First-principles data

yttrium scandate (YScO3) (P3m1, trigonal) was studied in HSEsol, where its calculated energy band gap equals 5.3 eV. Measurements on YScO3 (phase not stated) find a band gap of 5.8 eV (film, co-sputtered on Ge). PtTiSiGe (Pmc21, orthorhombic) was studied in DFT-r2SCAN, where its calculated energy band gap equals 0.0 eV. Within DFT-HSE06, Al2GaInSc8N12 (P-1, triclinic) ((001) in-plane biaxial strain of -1.5%) is found to have a calculated energy band gap of 1.9 eV. Within DFT-HSE06, a sheet of PtSnZr2S8 is found to have a calculated energy band gap of 1.8 eV. Within DFT (LDA), InScY2N4 (Cm, monoclinic) is found to have a calculated energy band gap of 0.9 eV. Within LAK, yttrium orthoaluminate (YAlO3) (R-3c, rhombohedral) is found to have a calculated energy band gap of 5.9 eV. Within PW91, Pb2SeTe (R-3m, rhombohedral) (under 0.5 GPa pressure) is found to have a calculated energy band gap of 0.5 eV. Measurements on PbSe0.5Te0.5 (alloy, Fm-3m) at ambient pressure find a band gap of 0.3 eV (300 K, optical gap). CaSr2TeO6 (C2/m, monoclinic) was studied in DFT-PBE, where its calculated energy band gap equals 3.2 eV. Experimentally, CaSr2TeO6 (monoclinic double perovskite, P21/c) has a band gap of 3.75 eV (ceramic, UV-vis diffuse reflectance).